First-principles data

Formula & Space group & System & Method & Remark & Result & measured \\
\hline
ordered Ge$_{0.25}$Si$_{0.75}$ (11-20) & P3m1, #156 & 7.8 Å thick hydrogen-passivated film & PBE & - & conduction band minimum below the vacuum level 3.16 eV & - \\
ordered In$_{0.5}$Ga$_{0.5}$N & P3m1, #156 & ε$_{biaxial}$ = -1%, strain plane (0001) in the ordered-cell basis & HSE06@PBE & - & computed maximum bandgap in the neighbourhood of the Fermi energy 1.181 eV; computed HOMO-LUMO gap 1.181 eV & In0.5Ga0.5N (alloy, wurtzite, P63mc): band gap 1.75 eV (film, 295 K, optical absorption) \\
Ga$_4$GeS$_8$ & C2/m, #12 & - & PBEsol & doubtful: it relaxed to a cell whose proportions differ from the given one's by over 8% & V/N 20.6 Å3/atom & - \\
rock-salt ThN & Fm-3m & (001) surface, 10.2 Å film & r²SCAN & - & vacuum work function 2.54 eV & ThN (Fm-3m): work function 3.1 eV \\